Formula; Space group; Case; Functional; Remark; Result; measured
MgCd2Hg2Se5(100) slab; I-4m2; 4.3 Å thick film; DFT-r2SCAN; -; ionization energy 5.72 eV; -
Ni5AsTe2; I4/mmm; freestanding sheet, layer number N = 1; optB88-vdW; -; work function 4.24 eV; -
Rb2MgCl2Br2(001) slab; I4/mmm; 8.4 Å thick film; HSEsol; doubtful: it includes the strain energy of another functional's geometry; surface energy 0.08 J/m2; -
ilmenite nickel titanium trioxide; R-3; -; DFT-r2SCAN; -; "onset of strong absorption (10 per μm) 2.786 eV; reflectance at 589 nm 22.49 %; refractive index at 589 nm 2.804; extinction coefficient at 589 nm 0.002; refractive index at 193 nm 2.037"; -
Y6PdCu5; Cmmm; -; DFT-PBEsol; -; volume 20.2 Å³/atom; -
chalcopyrite AgInSe2; I-42d; Ga substituting for In, 1 in 10; DFT-HSE06; -; "theoretical widest gap near the Fermi level 1.090 eV; theoretical gap between filled and empty levels 1.090 eV"; undoped AgInSe2 (I-42d): band gap = 1.19 eV (optical transmission edge)
BaCuP2O7; P-1; strontium dopant on a barium site, on 1 of 4 sublattice sites; DFT-r2SCAN; -; "theoretical widest gap near the Fermi level 3.079 eV; theoretical gap between filled and empty levels 1.497 eV"; -
Ag2TeS3(010) slab; Cc; 11.4 Å thick film; DFT-HSE06; -; ionization energy 5.77 eV; -
AuSb2S2; P-1; Cd substituting for Au, 1 in 6; rVV10; -; substitution energy 0.37 eV; -
AuCu5Zn2; Pbam; nickel dopant on a gold site, on 1 of 4 sublattice sites; DFT-PBEsol; -; substitution energy 0.07 eV; -
TaNbWMo; -; (110) film, about 9 Å thick, with Ru for the outermost Mo; WC; -; density of states within about 0.2 eV of the Fermi level 0.805 states/eV per atom; -
YTi2Ir2(100) slab; I4/mmm; 4.2 Å thick film; DFT-r2SCAN; -; "mean distance to the nearest neighbour 2.458 Å; distance between the film's outermost nuclei 2.196 Å; shortest distance between two atoms 2.346 Å"; -